Simulation summary

BiSbTe₃ (R3m), 2D slab, 3-layer stack | PBE+D3(BJ) | cleaving energy: 0.5 J m-2
PtNiGe₂ (Pmc2₁) | DFT-PBEsol | atomic volume: 15 Å3/atom
zinc-blende ZnS (F-43m) | DFT (LDA) | theoretical band gap: 1.8 eV [lab value: band gap 3.6 eV (β, 0 K)]
1T-HfSe₂ | DFT (LDA) | theoretical occupied-unoccupied gap: 0.148 eV
Fe₂RhCo (Cmcm) | MACE-MPA-0 (machine-learned potential) | E_f: 0.0 eV per atom
CdGa₄As₄S(112̄0) surface (R3m), film 4.0 angstroms in thickness | DFT (LDA) | E_vac − E_VBM: 5.4 eV
zinc-blende CuBr | PBE0 | theoretical band gap: 2.3 eV [lab value: band gap 3.07 eV (zinc blende, 0 K, direct)]
ScAlO3 (R32), Mg substituting for Al, 25% Mg | DFT (LDA) (remark: doubtful) | M_tot per cell: 0.003 μB | maximum local spin moment: 0.001 μB
epsilon-Cu₃Sn(100) surface (Pmmn), film 6.4 angstroms in thickness | DFT-PBE (remark: doubtful: it includes the strain energy of another functional's geometry) | γ_surf: 1.0 J m-2
ZrS₂ (P3̄m1), 2D slab, thickness 1 layer | DFT (r2SCAN) | E_vac − E_VBM: 6.7 eV [lab value: ZrS2 (P-3m1): ionisation energy 6.9 eV (single crystal, (001) face, photoemission threshold)]
Ta₄Mo₂SiCN₄ (Imm2) | WC | DOS within ~0.4 eV of E_F: 0.354 states/eV per atom
W2SSe3 (C2/m), sheet, 1 layer | HSE06@PBE (remark: doubtful) | E_vac − E_VBM: 5.6 eV